Crystal; Symmetry; System; Functional; Remark; Result; lab value
tetragonal Zr4Cu3; I4/mmm; -; DFT (PBEsol); without LO-TO splitting; highest phonon wavenumber at q = 0 (without LO–TO splitting) 221 cm⁻¹; -
orthorhombic Ta6NbN7; Amm2; -; r2SCAN+SOC; -; DOS near E_F (about ±0.4 eV) 0.039 states/eV per atom; -
SrVZnF6; P312; (11-20) surface, 8.1 Å film; HSE06 hybrid DFT; -; "mean NN distance 2.048 Å; film thickness t from the outermost nuclear positions 7.314 Å; smallest interatomic separation 1.912 Å"; -
Te3SeO8; C2; -; DFT (PBEsol); -; Θ_D (elastic) 279.8 K; -
rhombohedral NpRh3; R-3m; -; DFT-LDA; -; net spin moment 0.36 μ_B/atom; -
BeCu2SiTe4; I-42m; Mn substituting for Cu, 1 in 8; PET-OMat-S+D3(BJ) (machine-learned potential); -; substitution energy 0.52 eV; -
orthorhombic ordered Mg0.25Cd0.75Te; Pmm2; point defect Hg_{Cd} (site 1 of 2), 1-in-12 replacement; DD-r2SCANH; -; "calculated widest gap in the density of states around E_F 2.217 eV; calculated energy gap between occupied and unoccupied states 2.217 eV"; -
tetragonal Fe4Pt4Ni; I4/mmm; (100) surface plane, 4.0 Å thick; r2SCAN meta-GGA; doubtful; near-E_F spin polarization -61.90 %; -
La4GeP2; Cmcm; (110) surface, 8.1 Å film; vdW-DF3-opt2; -; work function 2.72 eV; -
orthorhombic MoPt2; Immm; -; DFT (PBEsol); -; atomic volume 14.9 Å^3/atom; volume 15.06 Å³/atom (diffraction)
AuAg4; -; (001)-oriented film, film thickness ~10 Å, {100}-oriented with respect to the parent cubic axes, Pd in place of the outermost Ag; DFT (PBEsol); -; "mean NN distance 2.787 Å; distance between the outermost atomic planes 7.892 Å; d_NN between a substituted site and the rest of the film 2.770 Å"; -
hexagonal Sc4ZnN3; P63/mmc; point defect C_{N} (site 2 of 2), C doping level: 5.56%; HSE06 hybrid DFT; -; DOS near E_F (about ±0.4 eV) 0.288 states/eV per atom; -
trigonal Ag2CrO2; P-3m1; (10-10) surface plane, 10.1 Å thick; r2SCAN meta-GGA; -; work function 4.56 eV; -
HfTe; P4/nmm; sheet, 2 layers; HSE06+D3(BJ); -; calculated bandgap energy 0.00 eV; -
monoclinic Sr4AsPClBr; P2/m; -; DFT-LDA; -; bulk elastic modulus 38 GPa; -
trigonal La3O8; P-31m; -; AM05+U; -; DOS near E_F (about ±0.4 eV) 1.637 states/eV per atom; -
gahnite (ZnAl2O4); -; point defect Br_{O}, 1-in-16 replacement; r2SCAN meta-GGA; doubtful; substitution energy 8.03 eV; -
orthorhombic UCoO4; Imma; point defect Cr_{Co}, 1-in-4 replacement; DFT (PBEsol); doubtful; maximum local spin moment 2.582 μ_B; -
hexagonal CaYRh4Sn2; P-6m2; -; HSE12; -; calculated bandgap energy 0.00 eV; -
tetragonal FeSi2; P4/mmm; (001) surface plane, 15.3 Å thick; PET-MAD-S 1.6 (machine-learned potential); -; γ_surf 1.93 J/m^2; -
TiZnGa; P-6m2; (11-20) surface, 8.4 Å film; DFT (PBEsol); -; work function 4.62 eV; -
Y4HfCN4; I4/m; -; PET-OMat-S (machine-learned potential); -; formation energy per atom -1.55 eV/atom; -
YScIn2N4; P4mm; Hg substituting for In (site 1 of 2), 1 in 8; SCAN+rVV10; doubtful: the moment doesn't fit the electron count, so bands are partly filled on this k-mesh; "total magnetic moment per cell 0.875 μ_B; maximum local spin moment 0.140 μ_B"; -
orthorhombic TaIrSi; Pnma; (110) surface plane, 9.7 Å thick; r2SCAN+SOC; -; DOS near E_F (about ±0.2 eV) 0.539 states/eV per atom; -